Compound & Symmetry & Case & Method & Remark & Result & lab value \\
\hline
Pt2NiAg2Cu7 & #25 & - & AM05 & - & DOS near EF (about ±0.4 eV) 0.462 states/eV per atom & - \\
CuFeV2O7 & #5 & (010) biaxial strain, ε = +0.8% & DFT (PBEsol) & - & DOS near EF (about ±0.4 eV) 0.464 states/eV per atom; spin polarization P close to the Fermi level -55.11 %; maximum atom-resolved spin moment 3.783 μB; strain energy 0.398 meV atom⁻¹; mean in-plane stress σ∥ (positive = tensile) 1.059 GPa & - \\
Ta2TiC3 & #12 & uniaxial strain ε = -4.5% along [100] & DFT (PBEsol) & - & DOS near EF (about ±0.4 eV) 0.291 states/eV per atom; strain energy 47.27 meV atom⁻¹; applied uniaxial stress (σ > 0 for tension) -33.53 GPa & - \\
Mo6PbS8 & #148 & - & RPBE & doubtful & DOS near EF (about ±0.4 eV) 0.476 states/eV per atom & - \\
Pd3Ni4Ge4Si & #107 & - & LAK & - & DOS near EF (about ±0.4 eV) 0.382 states/eV per atom & - \\
MnFe2Pt3Ni6 & #25 & +3.6% (100) biaxial strain, out-of-plane dimension fixed & DFT (PBEsol) & - & DOS near EF (about ±0.4 eV) 0.811 states/eV per atom; spin polarization P close to the Fermi level -40.00 %; maximum atom-resolved spin moment 3.546 μB; strain energy 42.14 meV atom⁻¹; mean in-plane stress σ∥ (positive = tensile) 14.81 GPa & - \\
NbPt3S6Se2 & #10 & - & r²SCAN+rVV10 & doubtful & DOS near EF (about ±0.4 eV) 0.333 states/eV per atom & - \\
Ti3Mo3Al2C4 & #164 & - & r2SCAN meta-GGA & - & DOS near EF (about ±0.4 eV) 0.364 states/eV per atom & - \\
RuCo3Si8 & #166 & 4 GPa & r2SCAN meta-GGA & - & DOS near EF (about ±0.4 eV) 0.312 states/eV per atom & - \\
Na4Cr4PAs3 & #25 & uniaxial strain ε = +1.6% along [001] & DFT (PBE) & - & DOS near EF (about ±0.4 eV) 0.524 states/eV per atom; spin polarization P close to the Fermi level -10.95 %; maximum atom-resolved spin moment 2.277 μB & - \\
nickel & - & FM & r2SCAN meta-GGA & - & DOS near EF (about ±0.4 eV) 1.192 states/eV per atom; spin polarization P close to the Fermi level -75.85 %; maximum atom-resolved spin moment 0.744 μB & Ni (Fm-3m): ordered moment 0.62 μB (for Ni, neutron scattering) \\
WMoTe4 & P21/m & +1.5% shear strain between [010] and [001] & PBE+D3(BJ) & - & DOS near EF (about ±0.4 eV) 0.334 states/eV per atom; strain energy 0.724 meV atom⁻¹; stress in shear 0.632 GPa & - \\